Calculated properties

SevenNet-l3i5 (machine-learned potential) gives ordered Mg0.5Zn0.5O (space group P-4m2) a cell volume per atom of 12 Å3/atom.
DFT-PBEsol gives Nb2ScLaO8 (space group Cm) a calculated density of 5.193 g/cm^3, a ⟨dNN⟩ of 1.964 Å, an a-axis lattice constant of 14.92 Å, a lattice constant b of 3.880 Å, a c of 5.514 Å and a cell angle beta (conventional cell) of 94.36 °.
PET-OMat-S (machine-learned potential) gives ordered NiCuAl0.5In0.5 (space group P3m1) (m/n superlattice, m = 1, n = 1) a bulk modulus K of 114 GPa.
DFT-r2SCAN predicts that MoGeSi (space group Cmmm) has a density of electronic states g(E) within roughly 0.4 eV on either side of the Fermi level of 0.141 states/eV per atom.
DFT-r2SCAN predicts that Zn3Mg3SSe5 (space group Cm) (m/n superlattice, m = 2, n = 2) has a calculated density of 4.037 g/cm^3, a ⟨dNN⟩ of 2.458 Å, an a-axis lattice constant of 21.11 Å, a lattice constant b of 4.067 Å, a c of 13.34 Å and a cell angle beta (conventional cell) of 90.02 °.
DFT-PBE predicts that SnZrS4 (space group Cmmm) has a density of electronic states g(E) within roughly 0.4 eV on either side of the Fermi level of 0.110 states/eV per atom.
DFT-PBE gives InGaPAs (space group Pm) an average distance between Ga and its 4 nearest neighbours of 2.488 Å.
PBE+D3(BJ) predicts that GaAlInN2Sb (space group Cm) (m/n superlattice, m = 2, n = 2) (remark: doubtful: the k-mesh, or the interpolation on it, may be too coarse) has a density of electronic states g(E) within roughly 0.4 eV on either side of the Fermi level of 0.169 states/eV per atom.
PBE+D3(BJ) gives Hf2S2TeSe (space group P3m1) (2 + 2 superlattice) a density of electronic states g(E) within roughly 0.4 eV on either side of the Fermi level of 0.169 states/eV per atom.
PBE+D3(BJ) gives a 2D form of ZrSSe an a-axis lattice constant of 3.695 Å, a ⟨dNN⟩ of 2.600 Å and a thickness d from the bottommost to the topmost atom of 3.049 Å.
vdW-DF-C09 gives ordered LiTa0.5Nb0.5O3 (space group R3) (m/n superlattice, m = 2, n = 2) a cell volume per atom of 11 Å3/atom.
DFT-r2SCAN gives IrAlMo6 (space group Pm-3) (m/n superlattice, m = 1, n = 1) a calculated density of 10.79 g/cm^3, a ⟨dNN⟩ of 2.534 Å, an a-axis lattice constant of 4.964 Å, an average distance between Ir and its 12 nearest neighbours of 2.781 Å and an average distance between Al and its 12 nearest neighbours of 2.769 Å.
MACE-MPA-0 (machine-learned potential) gives ordered AlP0.5As0.5 (space group R3m) an elastic stiffness constant C44 of 34.74 GPa, a Poisson's ratio (Hill) of 0.312, a HV (empirical estimate) of 5.891 GPa, a longitudinal wave velocity of the polycrystalline aggregate of 6.874 km/s, a transverse sound velocity vt of the polycrystalline aggregate of 3.591 km/s and a θD from the mean sound velocity of 427.3 K.
r2SCAN+rVV10 gives ordered Hf0.25Zr0.25Ti0.5N (space group P2/m) (m/n superlattice, m = 2, n = 2) a theoretical Eg of 0.0 eV.
r2SCAN+D3(BJ) gives a 2D form of ScSbTe3 (180°-twisted bilayer, Te-on-Sb stacking) a bilayer E_bind per unit area of 0.310 J/m^2.
PBE+D3(BJ) gives a 2D form of SbBiSeTe2 (bilayer, one layer rotated by 180°, Te directly above Te) a bilayer E_bind per unit area of 0.237 J/m^2.
PBE+D3(BJ) predicts that a sheet of InGaSTe (two layers, turned 180°, S over a hollow) has a bilayer E_bind per unit area of 0.303 J/m^2.
DFT-PBEsol predicts that ZnO (space group F-43m) has a cell volume per atom of 12 Å3/atom. In the lab, ZnO (P63mc) shows a volume of 11.90 Å³/atom (298 K, diffraction).
MS2 gives NbHf5 (space group Cm) a theoretical Eg of 0.0 eV.
DFT-PBEsol predicts that Ni2CuCoFe4 (space group P4/mmm) (m/n superlattice, m = 2, n = 2) has a magnetic moment of 1.7 μ_B/atom.
vdW-DF-cx predicts that a sheet of MoTe2 (two layers, turned 180°, Te over Te) has an E_vac − E_VBM of 5.0 eV.
PET-OMat-S (machine-learned potential) gives NbZrTaN3 (space group P3m1) a bulk modulus K of 282 GPa.
DFT-PBEsol predicts that Co8RuPd (space group P2/m) (m/n superlattice, m = 1, n = 1) has an average distance between Ru and its 12 nearest neighbours of 2.532 Å and an average distance between Pd and its 12 nearest neighbours of 2.563 Å.
DFT-r2SCAN gives ThCr2Si2-type Ni2BaAs2 a theoretical Eg of 0.0 eV. As measured, it has a band gap of 0 eV (metallic, no gap).